Computed values

## SnO2(0001) [No. 154], 10.4 Å thick film
hybrid DFT (HSE06) results
computed energy band gap: 3.3 eV
experiment: SnO2 (P42/mnm): band gap 3.5 eV (n-type electrode)

## CrSi(0 0 1) [No. 198], 9.2 Å thick film
PET-OMat-S (machine-learned potential) results
surface energy: 2.2 J/m²

## Ca2ZnN2 [I4/mmm], neutral N vacancy, 25-atom cell, from the pure elements
DFT (PBEsol) results
formation energy: 1.7 eV

## Sn2SiGeC4 [P-4m2], neutral Si-on-Ge antisite, 32-atom cell
DFT (PBEsol) results
mean outward relaxation of the nearest neighbours around the defect: -0.075 Å
maximum change in position of a host atom: 0.076 Å

## NiSn [Pnma]
SevenNet-l3i5 (machine-learned potential) results
remark: doubtful: it relaxed to a cell whose proportions differ from the given one's by over 8%
average volume per atom: 16 Å³ per atom
experiment: NiSn (P63/mmc): volume 18.18 Å³/atom (diffraction)

## La2NiS4 [I4/mmm], (100) surface, 11.7 Å film
DFT (PBE) results
computed energy band gap: 0.0 eV

## Sn3Ge2Si4C3 [Cm]
MACE-MPA-0 (machine-learned potential) results
remark: doubtful: it relaxed to a cell whose proportions differ from the given one's by over 8%
G_VRH: 27.64 GPa
Young's modulus (Voigt–Reuss–Hill average): 73.91 GPa
ω_max(Γ) of the simulation cell: 603.8 cm-1
mixing enthalpy with respect to Cm Ge5Si4C3 and Cm Sn5Si4C3: 3.788 meV per atom

## ZnGaAlO4 [No. 74]
AM05 results
computed largest Eg near the Fermi energy: 3.324 eV
computed HOMO-LUMO gap: 3.324 eV

## ZrTa2C3 [Pmmn]
DFT (PBE) results
a: 3.210 Å
b-axis length: 4.554 Å
unit-cell parameter c: 9.642 Å
mass per unit volume: 11.53 g cm⁻³
nearest-neighbor distance averaged over all atoms: 2.247 Å
closest atom–atom distance: 2.236 Å

## CsRbHfF6 [No. 156]
DFT (PBEsol) results
remark: doubtful: it includes the strain energy of another functional's geometry
mixing enthalpy with respect to P-3m1 Cs2HfF6 and P-3m1 Rb2HfF6: 3.963 meV per atom

## galena (PbS) [Fm-3m], neutral Pb-on-S antisite, 54-atom cell
hybrid DFT (HSE06) results
remark: doubtful
total spin magnetic moment of the cell: 2 μ_B

## Mo2S3Se [P21/m], sheet, 1 layer
DFT-LDA results
remark: doubtful
ionization potential (IP): 5.8 eV

## AgCu2Sn(1 0 0) [No. 31], 4.4 Å thick film
revPBE results
DOS within ~0.2 eV of EF: 0.412 states/eV per atom

## FeB-type TiSi, neutral vacancy on the Si sublattice (V_Si), 32 atoms per supercell
DFT (PBEsol) results
DOS within ~0.4 eV of EF: 0.563 states/eV per atom

## SnGe4Te5(0 1 0) [No. 8], 8.4 Å thick film
DFT (PBE) results
ionization potential (IP): 4.5 eV

## Sc4Ir7Si6 [No. 229], Sc-site Hf (Hf_Sc), 1 out of 8
DFT (r2SCAN) results
DOS within ~0.4 eV of EF: 0.392 states/eV per atom

## Ga2AlP2As(11-20) [No. 156], 4.0 Å thick film
DFT (PBE) results
surface energy: 0.6 J/m²

## Pb4SnSe5 [No. 12], neutral vacancy on the Se sublattice (V_Se) (site 1 of 3), 30 atoms per supercell
DFT (PBEsol) results
mean outward relaxation of the nearest neighbours around the defect: -0.083 Å
maximum change in position of a host atom: 0.152 Å

## CoAu [P4/mmm], (110) surface, 5.9 Å film
DFT (PBE) results
nearest-neighbor distance averaged over all atoms: 2.671 Å
distance between the top and bottom atomic planes of the slab: 4.097 Å
closest atom–atom distance: 2.627 Å

## NbW2Mo3C6 [No. 156], C-site B (B_C) (site 2 of 6), dopant: B, 5.56%
DFT-LDA results
DOS within ~0.4 eV of EF: 0.338 states/eV per atom

## CrTi3ZrN5 [No. 107]
SevenNet-l3i5 (machine-learned potential) results
average volume per atom: 10 Å³ per atom

## SiC [No. 119], neutral vacancy on the C sublattice (V_C), biaxially strained by +1% in the (001) plane, cell of 32 atoms
RPBE results
total spin magnetic moment of the cell: 1.938 μ_B
maximum local spin moment: 0.123 μ_B

## Ca2NI [No. 166], neutral vacancy on the Ca sublattice (V_Ca), 28 atoms per supercell
HSE06@PBE results
computed largest Eg near the Fermi energy: 2.452 eV
computed HOMO-LUMO gap: 0.519 eV
total spin magnetic moment of the cell: 1.991 μ_B
maximum local spin moment: 0.181 μ_B

## CuPt-ordered GaAlAs2(11-20) [No. 160], 8.0 Å thick film
revPBE+D3(BJ) results
remark: doubtful: it includes the strain energy of another functional's geometry
surface energy: 1.0 J/m²

## LaCeNi5Cu5 [No. 38]
SevenNet-0 (machine-learned potential) results
bulk modulus K: 123 GPa

## Li4BaP2 [I41/amd], neutral P interstitial, 28-atom cell
rSCAN results
computed largest Eg near the Fermi energy: 0.689 eV
computed HOMO-LUMO gap: 0.000 eV

## Zr2CN(1 1 0) [No. 123], 4.7 Å thick film
PET-OMAD-S (machine-learned potential) results
surface energy: 1.6 J/m²

## wurtzite InAs(11-20) [No. 186], 8.7 Å thick film
rev-vdW-DF2 results
ionization potential (IP): 5.2 eV
experiment: InAs (F-43m): ionisation energy 5.3 eV (photoemission threshold)

## InGaScAlO6 [No. 8]
DFT-LDA results
remark: doubtful: it includes the strain energy of another functional's geometry
mixing enthalpy with respect to Cm InGaAl2O6 and Cm InGaSc2O6: 12.94 meV per atom

## NbSiC2 [No. 160], neutral Si antisite on the C site (Si_C) (next to 3 Nb and 1 Si), 28-atom supercell, elemental reference states
LAK results
remark: doubtful: it includes the strain energy of another functional's geometry
formation energy: 2.9 eV

## GaAl2P3(0 1 0) [No. 44], 11.6 Å thick film
PW91 results
surface energy: 0.9 J/m²

## fluorite-type CoSi2(1 1 0) [No. 225], 9.4 Å thick film
DFT (r2SCAN) results
DOS within ~0.2 eV of EF: 0.512 states/eV per atom